With r²SCAN, we obtain for rhombohedral ordered Hf0.75Zr2.25O in R32 a volume per atom of 17.7 Å³ per atom.
With HSE06, we obtain for tetragonal BeAl2SiN4 in I-42m a volume per atom of 9.4 Å³ per atom.
Calculations on orthorhombic TbFe2Al10 in Cmcm with r²SCAN yield a volume per atom of 15.4 Å³ per atom.
With r²SCAN, we obtain for hexagonal MnSe (manganese selenide) in P63mc a volume per atom of 25.0 Å³ per atom. When it is measured, the volume is 24.70 Å³/atom (diffraction).
With r²SCAN, we obtain for orthorhombic Nb2Cu in Fmmm a volume per atom of 15.9 Å³ per atom.
With r2SCAN+U, we obtain for MgFeCrO4 in Imma a volume per atom of 10.6 Å³ per atom.
Calculations on Sc7In3 in Immm with PBEsol yield a volume per atom of 22.4 Å³ per atom.
With r²SCAN, we obtain for triclinic Fe13Si2 in P-1 a volume per atom of 11.5 Å³ per atom.
With r²SCAN, we obtain for rhombohedral Ca3Al2O6 (tricalcium aluminate) in R3c a volume per atom of 13.5 Å³ per atom. As measured, Ca3Al2O6 (Pm-3m) has a volume of 13.43 Å³/atom (diffraction).
Calculations on cubic spinel AgIn5S8 in F-43m with HSE06 yield a volume per atom of 23.0 Å³ per atom.
With rev-vdW-DF2, we obtain for orthorhombic TeO2 (tellurium dioxide) in P212121 a volume per atom of 15.2 Å³ per atom. In the lab, it shows a volume of 15.23 Å³/atom (diffraction).
With rev-vdW-DF2, we obtain for orthorhombic ZrSb in Cmcm a volume per atom of 23.4 Å³ per atom.